compound; space group; case; method; result; expt.
elemental ruthenium; -; -; EAM (force field); "elastic constant C44 199.8 GPa; Poisson's ratio (Hill average) 0.316; longitudinal speed of sound in a polycrystal 7.604 km/s; transverse speed of sound in a polycrystal 3.946 km/s; elastic Debye temperature 551.2 K"; C44 182.2 GPa (single crystal, 295 K, picosecond acoustics), Poisson's ratio 0.25 (hcp, 298 K, annealed), longitudinal speed of sound 6530 m/s (hcp, 293 K), transverse speed of sound 3740 m/s (hcp), Debye temperature 580 K (A3)
Al₂YLuO₆; P4/mmm; -; MACE-MPA-0 (machine-learned potential); "elastic constant C44 142.3 GPa; Poisson's ratio (Hill average) 0.218; longitudinal speed of sound in a polycrystal 7.423 km/s; transverse speed of sound in a polycrystal 4.455 km/s; elastic Debye temperature 681.0 K"; -
PdCo₂Fe₂; R3m; -; MACE-MPA-0 (machine-learned potential); "elastic constant C44 44.47 GPa; Poisson's ratio (Hill average) 0.350; longitudinal speed of sound in a polycrystal 5.268 km/s; transverse speed of sound in a polycrystal 2.533 km/s; elastic Debye temperature 364.5 K"; -
TaNbW5Mo; R3m; -; SevenNet-l3i5 (machine-learned potential); "elastic constant C44 68.96 GPa; Poisson's ratio (Hill average) 0.381; longitudinal speed of sound in a polycrystal 4.750 km/s; transverse speed of sound in a polycrystal 2.087 km/s; elastic Debye temperature 275.4 K"; -
Al₂NP; P3m1; same cell size and shape as Ga₂NP; PET-MAD-S 1.6 (machine-learned potential); elastic constant C44 61.17 GPa; -
Ag₄LiSb₂; R-3m; -; PET-MAD-S 1.6 (machine-learned potential); "elastic constant C44 4.12 GPa; Poisson's ratio (Hill average) 0.414; longitudinal speed of sound in a polycrystal 2.664 km/s; transverse speed of sound in a polycrystal 1.022 km/s; elastic Debye temperature 126.4 K"; -
NaLiTaNbO6; R3; -; MACE-MPA-0 (machine-learned potential); "elastic constant C44 47.74 GPa; Poisson's ratio (Hill average) 0.244; longitudinal speed of sound in a polycrystal 5.438 km/s; transverse speed of sound in a polycrystal 3.166 km/s; elastic Debye temperature 458.7 K"; -
wurtzite indium monoarsenide; -; -; GFN1-xTB (tight binding); "elastic constant C44 11.04 GPa; Poisson's ratio (Hill average) 0.382; Vickers hardness (empirical estimate) 2.064 GPa; longitudinal speed of sound in a polycrystal 3.571 km/s; transverse speed of sound in a polycrystal 1.562 km/s; elastic Debye temperature 172.7 K"; "InAs (F-43m): Poisson's ratio 0.3, Knoop hardness 3.8 GPa, longitudinal speed of sound 4.2 km/s, transverse speed of sound 2.35 km/s; InAs (sphalerite, F-43m): Debye temperature 249 K (0 K)"